Computed values

1. monoclinic ordered Sn0.75Ge0.25O2 (space group #3), Ga substitutional on Sn (Ga_Sn) (site 1 of 3), substituted fraction x = 1/6: r2SCAN cell spin magnetic moment 1 Bohr magnetons, highest spin moment of any atom 0.184 Bohr magnetons
2. tetragonal CuAgGa2Se4 (space group #82): PBE ΔE_mix vs. I-42d AgGaSe2 and I-42d CuGaSe2 8.382 meV atom⁻¹, ω_max(Γ) of the simulation cell 240.3 cm^-1
3. VMoC (space group I-4m2): PET-OMAD-S (machine-learned potential) lowest optical-branch frequency at the BZ center (negative for an imaginary mode) 142.6 cm^-1
4. hexagonal VSe(11-20) (space group #194), 5.5 Å thick: PBEsol (remark: not the ground state) net spin moment 0.28 Bohr magnetons per atom
5. Bi3SbS6, Sn substitutional on Bi (Sn_Bi) (site 2 of 3) in a sheet, substituted fraction x = 1/6: PBEsol a 3.947 Å, cell length b 6.833 Å, height difference Δz between the highest and lowest atoms 6.595 Å, doped-site bond distance d_avg, averaged over the 6 nearest neighbours 2.746 Å, ΔA_atom/A_atom -0.637 %
6. rhombohedral InP3 (space group #166), neutral vacancy on the In sublattice (V_In), 32-atom simulation cell, In-rich chemical potentials: PET-OMat-S (machine-learned potential) ΔEf 2.23 eV
7. cubic ordered Sn0.125Si0.375Ge0.5 (space group #215): LDA (remark: doubtful: it includes the strain energy of another functional's geometry) ΔE_mix vs. F-43m SiGe and F-43m SnGe 32.63 meV atom⁻¹
8. trigonal Zr2NbC2N (space group #164), W substitutional on Nb (W_Nb), substituted fraction x = 1/4: PET-OMAD-S (machine-learned potential) substitution energy 1.33 eV
9. Ga3Al3PAs5 (space group P3m1), Si substituting for As (site 5 of 5), 1 in 20: LDA (remark: doubtful) cell spin magnetic moment 0.383 Bohr magnetons, highest spin moment of any atom 0.034 Bohr magnetons
10. tetragonal ordered Ge0.5Si2.5N4 (space group #82), neutral vacancy on the Si sublattice (V_Si) (site 1 of 2), simulation box of 28 atoms: PBE cell spin magnetic moment 4 Bohr magnetons, highest spin moment of any atom 0.481 Bohr magnetons
11. rhombohedral BiSbSe2Te (space group #160): PET-OMat-S+D3(BJ) (machine-learned potential) average volume per atom 29.0 Å^3/atom
12. GeSi3O8 (space group Cmmm), N substituting for O (site 3 of 3), 1 in 32: PBE cell spin magnetic moment 1 Bohr magnetons, highest spin moment of any atom 0.910 Bohr magnetons
13. hexagonal Zr3C (space group #182): PBE electronic density of states near the Fermi level (within about 0.4 eV) 0.994 states/eV per atom
14. Mg4TeSSe2 (space group P2/m): PBEsol average volume per atom 20.9 Å^3/atom
15. zinc-blende GaAs (space group F-43m): PBE+D3(BJ) vL (polycrystal) 4.906 km/s, shear sound speed (polycrystalline) 2.826 km/s, Debye temperature (elastic) 327.7 K [measured: longitudinal speed of sound 5.15 km/s (acoustic velocity for backward Brillouin scattering), transverse speed of sound 3.35 km/s (single crystal, 300 K, piezoelectrically active shear mode), Debye temperature 360 K (effective value at 300 K)]
16. rhombohedral ordered Zn0.5Hg0.5S0.5Se0.5(11-20) (space group #160), 8.1 Å thick: PW91 electron affinity (EA) 4.49 eV
17. 1T-HfSe2 (space group P-3m1): rVV10 theoretical direct band gap 1.371 eV [measured: smallest direct gap 2.02 eV (1T, reflectivity)]
18. hexagonal SiC (space group #187), nanosheet, 2 ML: LDA (remark: doubtful) valence band maximum below the vacuum level 5.51 eV [measured: SiC (phase not stated): ionisation energy 6.46 eV (p-type; sum of electron affinity and band gap)]
19. vacancy-ordered double perovskite Rb2TiCl6(111) (space group #225), 11.8 Å thick: PBE theoretical band gap 2.24 eV
20. monoclinic ordered GaAs0.6Sb0.4(010) (space group #8), 8.4 Å thick: PET-MAD-S 1.6 (machine-learned potential) surface formation energy 0.59 J m-2
21. orthorhombic MnVP2(010) (space group #31), 15.8 Å thick: PBE (remark: doubtful) theoretical band gap 0.00 eV
22. orthorhombic PbSe (space group #63): LDA theoretical direct band gap 0.647 eV [measured: PbSe (rocksalt, Fm-3m): smallest direct gap 0.29 eV (300 K)]
23. tetragonal LaFeSi (space group #129): PBEsol formation energy from the elements -0.63 eV atom⁻¹
24. orthorhombic Sr2Ca2Sb2O (space group #44), neutral vacancy on the O sublattice (V_O), 35-atom cell, chemical potentials of the pure elements: r2SCAN (remark: doubtful: it includes the strain energy of another functional's geometry) ΔEf 6.64 eV
25. rhombohedral ordered Cd0.2Zn0.8S0.8Se0.2 (space group #160): PBEsol a 3.882 Å, c lattice constant 47.91 Å, density 4.631 g cm⁻³, mean NN distance 2.347 Å, shortest interatomic distance d_min 2.309 Å
26. trigonal SbI3, Si substitutional on Sb (Si_Sb), -0.5% biaxial strain in the (0001) plane, 1/8 doping: PBE+D3(BJ) a 7.356 Å, c lattice constant 20.41 Å, doped-site bond distance d_avg, averaged over the 6 nearest neighbours 2.805 Å, ΔV/V (per-atom volumes) -0.780 %
27. wurtzite AlP(10-10) (space group #186), 16.7 Å thick: PBE0@PBE valence band maximum below the vacuum level 6.51 eV
28. orthorhombic FeCoB2(100) (space group #31), 4.5 Å thick: PBE surface formation energy 3.02 J m-2
29. rhombohedral ordered CdS0.5Se0.5 (space group #160), neutral vacancy on the Se sublattice (V_Se) (site 1 of 2), 32-atom cell, chemical potentials of the pure elements: optB88-vdW (remark: doubtful: it includes the strain energy of another functional's geometry) ΔEf 2.23 eV
30. monoclinic ordered HfSi0.5Sn0.5(010) (space group #11), 5.9 Å thick: PBEsol mean NN distance 2.637 Å, film thickness t from the outermost nuclear positions 4.798 Å, shortest interatomic distance d_min 2.407 Å
31. Pb2ZrTiO6 (space group Pmm2), N substituting for O (next to 2 Zr), 16.7% N: PBE (remark: doubtful) c lattice constant 4.360 Å, ΔV/V (per-atom volumes) 0.460 %
32. monoclinic Al6As2PSb3 (space group #8): MACE-MPA-0 (machine-learned potential) average volume per atom 25.8 Å^3/atom